compound	case	theory	V/N [Å³/atom]	observed
rock-salt SnS	under biaxial strain of +2% in the (001) plane	DFT (PBEsol)	24.4	unstrained SnS (Fm-3m): volume 24.39 Å³/atom (diffraction)